{"compound": "Al2Se2ClBr", "space_group": "Pmm2", "method": "PET-MAD-S 1.6+D3(BJ) (machine-learned potential)", "Voigt–Reuss–Hill shear modulus [GPa]": 26.12, "VRH-averaged elastic modulus E [GPa]": 61.63, "Poisson's ratio (Voigt–Reuss–Hill average)": 0.180}
{"compound": "InAlSn4As2", "space_group": "P-6m2", "method": "PBEsol", "atomic volume [Å3/atom]": 25}
{"compound": "1T-HfS2", "system": "(0001) biaxial strain, ε = +1%", "method": "PBE+D3(BJ)", "strain energy Es [meV/atom]": 2.114, "mean in-plane stress σ∥ (positive = tensile) [GPa]": 1.646}
{"compound": "HfTiAs2Br2", "system": "sheet, +1% biaxial strain in its plane", "method": "PBE+U", "remark": "doubtful", "electron affinity [eV]": 3.7}
{"compound": "PbZrO3", "space_group": "Amm2", "system": "-0.8% uniaxial strain along [100]", "method": "PBE", "directionally averaged hole effective mass (harmonic mean) [m₀]": 0.599, "strain energy Es [meV/atom]": 0.568, "applied uniaxial stress (σ > 0 for tension) [GPa]": -1.450}
{"compound": "B3N2P", "space_group": "P-6m2", "method": "GFN1-xTB (tight binding)", "remark": "doubtful: it relaxed to a cell whose proportions differ from the given one's by over 8%", "lowest zone-center optical phonon frequency (negative if imaginary) [cm^-1]": -626.7}
{"compound": "Ga3P2As", "space_group": "P3m1", "method": "revPBE+D3(BJ)", "atomic volume [Å3/atom]": 21}
{"compound": "Zr2FeSe2S2", "space_group": "Cm", "method": "PBEsol", "computed VBM–CBM gap [eV]": 0.0}
{"compound": "CsMnI3", "space_group": "P6_3/mmc", "system": "sheared by +2.4% between the [1-100] and [0001] axes", "method": "PBE", "net magnetization [μB per atom]": 0.0}
{"compound": "Sc2InAl2N5", "space_group": "I4/mmm", "method": "r2SCAN", "effective mass of electrons [m₀]": 0.33}
{"compound": "NbP", "space_group": "P-6m2", "method": "PET-OMAD-S (machine-learned potential)", "atomic volume [Å3/atom]": 16}
{"compound": "SrPd2BiP", "space_group": "I4mm", "method": "r2SCAN", "lattice constant a [angstrom]": 4.465, "c-axis lattice parameter [angstrom]": 11.00, "mass per unit volume [g/cc]": 8.188, "⟨dNN⟩ [angstrom]": 2.674}
{"compound": "Pb2SnI6", "space_group": "P-3m1", "system": "(0001) biaxial strain, ε = +1.5%", "method": "rVV10", "lowest zone-center optical phonon frequency (negative if imaginary) [cm^-1]": 16.39}
{"compound": "LaYO3", "space_group": "P-3m1", "method": "PBE", "lowest zone-center optical phonon frequency (negative if imaginary) [cm^-1]": 65.14}
{"compound": "NiHfF6", "space_group": "Fm-3m", "method": "PBE", "remark": "without LO-TO splitting", "top zone-centre optical mode [cm^-1]": 659}
{"compound": "CoPtCuNi", "space_group": "P4mm", "method": "WC", "net magnetization [μB per atom]": 0.6}
{"compound": "SiO2", "space_group": "C2", "system": "-3% [010] uniaxial strain, lateral dimensions fixed", "method": "PBEsol", "⟨dNN⟩ [angstrom]": 1.617, "minimum first-shell coordination distance d_min of O [angstrom]": 1.606, "longest O bond length in the first coordination shell [angstrom]": 1.637}
{"compound": "NbCo2Pt", "space_group": "P4/mmm", "method": "PBEsol", "lattice constant a [angstrom]": 3.787, "c-axis lattice parameter [angstrom]": 3.583, "mass per unit volume [g/cc]": 13.11, "⟨dNN⟩ [angstrom]": 2.607, "minimum first-shell coordination distance d_min of Pt [angstrom]": 2.607, "longest Pt bond length in the first coordination shell [angstrom]": 2.678}
{"compound": "AgCuSn", "space_group": "I4/mmm", "system": "uniaxially strained by +1.2% along [110]", "method": "PET-OMAD-S (machine-learned potential)", "atomic volume [Å3/atom]": 18}
{"compound": "ilmenite-type MnSnO3", "method": "SevenNet-l3i5 (machine-learned potential)", "atomic volume [Å3/atom]": 13, "expt.": "volume 12.02 Å³/atom (diffraction)"}
{"compound": "MnNi2Sb", "space_group": "P63/mmc", "method": "WC", "net magnetization [μB per atom]": 1.0, "expt.": "MnNi2Sb (Fm-3m): saturation moment per atom 0.8175 μB (low-temperature magnetization)"}
{"compound": "HfTa2C3", "space_group": "C2/m", "system": "uniaxially strained by +3% along [010]", "method": "PBE", "atomic volume [Å3/atom]": 12}
{"compound": "KTlCr2F6", "space_group": "Fm-3m", "method": "AM05", "max. atomic spin moment ms [Bohr magnetons]": 3.690}
{"compound": "fluorite-type SrCl2", "space_group": "Fm-3m", "system": "input cell of Pbcn symmetry", "method": "PBEsol", "formation energy [eV/atom]": -2.6, "expt.": "formation enthalpy -829 kJ/mol (298 K)"}